First-principles data

Compound & Symmetry & System & Theory & E_vac − E_CBM [eV] & experiment \\
\hline
KI (potassium iodide) & Pm-3m & (1 1 0) surface plane, 15.4 Å thick film & HSEsol & 1.83 & KI (Fm-3m): electron affinity 1.1 eV \\
SrH2 (strontium hydride) & - & slab model of the (111) surface, with a thickness of about 10 Å & RPBE & 2.01 & - \\
GaBP2 & P3m1 & (11-20) surface, 8.8 Å film & WC & 4.30 & - \\
wurtzite CdTe(10-10) slab & - & 7.9 Å thick film & LDA & 4.14 & CdTe (F-43m): electron affinity 4.28 eV \\